Ca5Sb3 [P63/mcm] was studied in r2SCAN (remark: the magnetic order is undecided), where its largest atomic moment equals 0.07 μB, its magnetisation equals 0.04 T and its size of the spin polarisation at Fermi level equals 22 %.

Within r2SCAN, Sc<sub>5</sub>ZrCo<sub>4</sub> [P4/mmm, tetragonal] is found to have a bulk modulus of 89 GPa.

Within r2SCAN, the (001) surface of orthorhombic SrSnO3 [Pnma] is found to have a surface energy of 1.41 J/m².

A (011)-oriented surface of Al<sub>7</sub>Ti<sub>8</sub>SbN<sub>16</sub> [P-1, triclinic] was studied in r2SCAN, where its work function equals 4.60 eV.

In the lab, Bi2S3 (Pnma) shows a formation enthalpy of -0.2966 eV/atom (orthorhombic, 298 K). Within HSE06+D3, Bi2S3 [Pnma] is found to have a formation energy of -0.43 eV per atom.

Ag<sub>8</sub>Hg<sub>3</sub>MnGe<sub>4</sub>O<sub>16</sub> [Imm2, orthorhombic] was studied in r2SCAN (remark: the magnetic order is undecided), where its largest atomic moment equals 3.21 μB, its magnetisation equals 0.10 T, its size of the spin polarisation at Fermi level equals 13 % and its lead of parallel spins over the best other order equals 1 meV per magnetic atom.

Within r2SCAN, MnGaF<sub>5</sub> [C2/c, monoclinic] is found to have a formation energy of -2.89 eV per atom.

Within r²SCAN+U, BaW<sub>2</sub>O<sub>6</sub> [C2/m, monoclinic] is found to have a bulk modulus of 91 GPa.

Within r²SCAN+rVV10, LiIn2PSe2 [I-4m2] is found to have an energy of the cheapest swap of two unlike atoms of 1.00 eV.

Within r2SCAN, the (110) surface of TaRu2 [Pnma] is found to have a surface energy of 2.95 J/m².

Ca<sub>2</sub>Ni<sub>3</sub>Ge<sub>2</sub> [Pmma, orthorhombic] was studied in r2SCAN, where its volume equals 17.8 Å³ per atom.

Measurements on MoO3 (Pnma) find a volume of 12.69 Å³/atom (diffraction). epsilon-MoO<sub>3</sub> was studied in r²SCAN+rVV10, where its volume equals 12.3 Å³ per atom.

Within r2SCAN, Sr<sub>2</sub>Ni<sub>9</sub>Ga [Cmmm, orthorhombic] is found to have a shear modulus of 57 GPa and a Young's modulus of 148 GPa.

Within r2SCAN, Li<sub>2</sub>Nb<sub>4</sub>O<sub>11</sub> [C2/c, monoclinic] is found to have a volume of 12.1 Å³ per atom.

Within the study of doping limits (r²SCAN+rVV10, against HSE06's band edges), KGaGeS<sub>4</sub> [P2<sub>1</sub>, monoclinic] is found to have a n-type doping limit below the conduction-band bottom of 1.20 eV and a p-type doping limit above the valence-band top of 1.05 eV.

Within the study of a defect (r²SCAN+rVV10, against HSE06's band edges), Ru on the As site (RuAs) in realgar (As<sub>4</sub>S<sub>4</sub>) [P2<sub>1</sub>/c, monoclinic] is found to have a defect's formation energy in mid-gap, under the growth that favours it of 2.76 eV.

Gd2O2Se [P-3m1] was studied in r2SCAN, where its bulk modulus equals 113 GPa.

A (10-10)-oriented surface of Al<sub>3</sub>BC<sub>3</sub> [P6<sub>3</sub>/mmc, hexagonal] was studied in r²SCAN+rVV10 (remark: the crystal distorts in a learned potential), where its semilocal electron affinity equals 2.74 eV and its semilocal ionisation energy equals 4.85 eV.

Within r2SCAN, RbLuSe<sub>2</sub> [R-3m, rhombohedral] is found to have a net magnetic moment of 0.00 μB per atom.

Within r2SCAN, a (101)-oriented surface of CaAlSiN<sub>3</sub> [P2<sub>1</sub>, monoclinic] is found to have a semilocal ionisation energy of 5.05 eV and a semilocal electron affinity of 1.21 eV.

Within HSE06+D3, ordered Hg<sub>0.5</sub>Cd<sub>0.5</sub>O [C2/m, monoclinic] is found to have a formation energy of -0.70 eV per atom.

The (130) surface of Sc4Te4Se [I4/m] was studied in r2SCAN, where its surface energy equals 0.41 J/m².

Within r2SCAN, a (001)-oriented surface of Zr<sub>2</sub>TiN [Immm, orthorhombic] is found to have a work function of 3.21 eV.

Sr<sub>3</sub>Ga<sub>2</sub>O<sub>6</sub> [I4/mmm, tetragonal] was studied in HSE06, where its theoretical band gap equals 2.84 eV.